First-principles data

| compound | space group | system | functional | remark | result | experiment |
|---|---|---|---|---|---|---|
| intermetallic RhPtCuAl3 | Pmmm | - | PET-OMAD-S (machine-learned potential) | - | cell volume per atom 15.9 Å^3/atom | - |
| Y2Se2HI | Pmm2 | - | DFT-PBEsol | - | cell volume per atom 23.3 Å^3/atom | - |
| intermetallic PdAuSn8 | C222 | -3% uniaxial deformation along [010] | DFT (LDA) | - | cell volume per atom 23.3 Å^3/atom | - |
| hafnium titanium niobium nitride (HfTi2Nb2N5) | R3m | -1% uniaxial deformation along [0001] | MACE-MPA-0 (machine-learned potential) | - | E_strain 0.732 meV per atom; uniaxial tensile stress (negative in compression) -2.209 GPa | - |
| lanthanum scandium oxide (LaScO3) | P3m1 | at the lattice parameters of LaLuO3 | PBE0 | - | theoretical band-gap energy 5.82 eV | unstrained LaScO3 (Pnma): band gap = 6.0 eV (onset of optical conductivity) |
| ZnCl2 | - | sheet | DFT-PBE | - | E_vac − E_VBM 7.96 eV | - |
| NaLaZr2O6 | Imm2 | - | DFT-r2SCAN | without LO-TO splitting | highest-frequency Γ mode without LO–TO splitting 789 cm-1 | - |
| ordered Sn0.2Si0.3Ge0.5 | C2 | - | DFT-PBE | - | hole eff. mass (directional harmonic avg.) 0.091 m_0 | - |
| intermetallic PtRh4Al5 | P4/m | - | PET-OMat-S (machine-learned potential) | - | frequency of the lowest Γ-point optical mode (negative values denote imaginary frequencies) 92.15 cm-1 | - |
| ZnNi2O4 | Fd-3m | spins alternating (001) planes | AM05 | doubtful: it includes the strain energy of another functional's geometry | energy with respect to the ferromagnetically initialized state 25.35 meV per Ni atom | - |
| barium iron tantalum oxide (Ba2FeTaO6) | P4/mmm | pressurized to 3 GPa | DFT-PBEsol | - | theoretical band-gap energy 0.00 eV | - |
| ZnTeO4 | F-43m | - | DFT-PBEsol | without LO-TO splitting | highest-frequency Γ mode without LO–TO splitting 884 cm-1 | - |